r²SCAN+rVV10 predicts that orthorhombic Sc2SeS2 (Immm) (temperature: 300, grain: 20) has a lattice thermal conductivity along the most conductive direction at room temperature (BTE, r2SCAN) of 12.87 W/mK, an isotopically pure average lattice thermal conductivity at room temperature (r2SCAN, BTE) of 10.51 W/mK, a proportion of heat-carrying phonon scattering due to four-phonon interactions in an r2SCAN BTE calculation at room temperature of 14.5 %, a r2SCAN BTE mean free path Λ50 at 50% thermal conductivity accumulation at room temperature of 34.0 nm, an a-axis lattice thermal conductivity at room temperature (r2SCAN, phonon BTE) of 12.87 W/mK and a κph(300 K) parallel to b from the Peierls–Boltzmann equation at the r²SCAN level of 10.54 W/mK.

r²SCAN+U predicts that monoclinic nickel dichromate (NiCr2O7) (P2_1/c) has a mass per unit volume of 3.08 g/cm3 and an energy above the convex hull of competing phases of 11 meV/atom.

DFT-HSE06 predicts that tetragonal NbFeRuAl intermetallic (P4/nmm) has a calculated E_gap of 0.7 eV.

phonons alone in r²SCAN, at 300 K predicts that tetragonal NiCaBN (P4/nmm) has an electron mean free path λ at room temperature (r2SCAN) of 10.6 nm.

r²SCANh predicts that 6H-barium titanate has a mean atomic volume of 13 A^3/atom. As measured, BaTiO3 (P63/mmc) has a volume of 13.21 Å³/atom (296 K, diffraction).

DFT-r2SCAN gives cubic TiFeIrGa intermetallic (F-43m) a shear modulus μ of 120 GPa and an elastic modulus of 301 GPa.

DFT-r2SCAN predicts that the (100) surface of rock-salt CaTe (Fm-3m) has a valence band maximum below the vacuum level of 4.9 eV.

DFT-r2SCAN gives rhombohedral barium tantalum niobium oxide Ba2Ta5Nb10O32 (R3) a bulk elastic modulus of 142 GPa.

DFT-HSE06 gives CuGa4As3Se2 (I-4m2) a calculated smallest direct gap of 0.96 eV, a mass per unit volume of 5.32 g/cm3 and an energy above the convex hull of competing phases of 9 meV/atom.

DFT-r2SCAN predicts that the orthorhombic rubidium rhenium oxide Rb3ReO5(011) surface (P2_12_12_1) has an E_surf of 0.2 J m⁻².

DFT-r2SCAN predicts that cubic platinum aluminum germanide PtAlGe (F-43m) has a mass per unit volume of 9.40 g/cm3, an energy of cohesion of 5.07 eV/atom and a DOS at EF of 0.342 per eV per atom.

r²SCAN+rVV10 gives Hg2MoO4 (P2/c) a ΔHf of -1.4 eV/atom.

HSE06+D3 predicts that SeS2 (P-3m1) has a mean atomic volume of 20 A^3/atom.

r²SCAN+rVV10 gives zinc-blende GaAs (F-43m) a bulk elastic modulus of 75 GPa. When it is measured, the bulk modulus is 75 GPa (cubic).

Boltzmann equation in the hybrid HSE06 gives rhombohedral Ca2Ge3O8 (R-3m) (temperature: 300) an orientation-averaged phonon thermal conductivity at room temperature calculated with the HSE06 hybrid functional of 15.1 W/mK, a lattice thermal conductivity along the least conductive direction at room temperature (BTE, HSE06) of 11.88 W/mK, a max-to-min anisotropy ratio of the phonon thermal conductivity at room temperature from HSE06 BTE calculations of 1.41, a HSE06 mean relative line width of the phonon modes at room temperature from the Peierls-Boltzmann equation of 1.45 % and a coherence (tunnelling) conductivity normalised to total κL at room temperature (HSE06 + BTE) of 3.13 %.

r²SCAN, for the best-conducting or the mean polarisation gives trigonal TaTi4Mg10CO9N5 (P3m1) (remark: above a zero of ε1 at 1.89 eV that is too damped to count) a ħω_p of the lowest plasmon (most conductive polarisation or polarisation average) of 18.23 eV.

DFT-r2SCAN predicts that the (11-20) surface of TiSiC2 (P3m1) has an E_surf of 2.8 J m⁻².

DFT-r2SCAN gives monoclinic copper arsenide CuAs2 (P2_1/c) (temperature: 300) a lattice thermal conductivity along the most conductive direction at room temperature (BTE, r2SCAN) of 2.60 W/mK, an isotopically pure average lattice thermal conductivity at room temperature (r2SCAN, BTE) of 2.25 W/mK, a proportion of heat-carrying phonon scattering due to four-phonon interactions in an r2SCAN BTE calculation at room temperature of 10.7 %, a r2SCAN BTE mean free path Λ50 at 50% thermal conductivity accumulation at room temperature of 45.8 nm, an a-axis lattice thermal conductivity at room temperature (r2SCAN, phonon BTE) of 2.33 W/mK and a κph(300 K) parallel to b from the Peierls–Boltzmann equation at the r²SCAN level of 2.24 W/mK.

DFT-r2SCAN predicts that tetragonal ordered LuI0.5Br2.5 (P4_322) has a total magnetic moment per atom of 0.0 μ_B/atom.

r²SCAN+rVV10 predicts that tetragonal Y3Sb2Te3 (I4/mmm) (non-spin-polarized) has a mean atomic volume of 30 A^3/atom.

r²SCANh predicts that LiZnTaO4 (P4322) has a mean atomic volume of 11 A^3/atom.

r²SCAN, harmonic gives zinc-blende BeS (F-43m) a softest optical mode frequency at the Γ point (r2SCAN, negative for an unstable mode) of 564 cm⁻¹, a r2SCAN maximum zone-center phonon frequency without the nonanalytic correction of 564 cm⁻¹, an ω_min at cell-doubling q-points (r2SCAN, negative if imaginary) of 170 cm⁻¹, a r2SCAN imaginary soft-mode frequency (most negative value, 0 if none) of 0 cm⁻¹, a maximum phonon frequency (r2SCAN) of 674 cm⁻¹ and a ⟨ωph⟩ (r2SCAN) of 406 cm⁻¹.

DFT-r2SCAN predicts that cubic Nb16Ca12Ba3RbO48 (Fm-3) (wavelength: 633, thickness: 10) has a polarization contrast in reflectance at 633 nm of 0 points and a CIELAB a* − b* of 45.

r²SCAN+rVV10 gives tetragonal BaGe2Te5 (I-42m) a mass per unit volume of 4.22 g/cm3, an energy above the convex hull of competing phases of 148 meV/atom and an energy of cohesion of 3.29 eV/atom.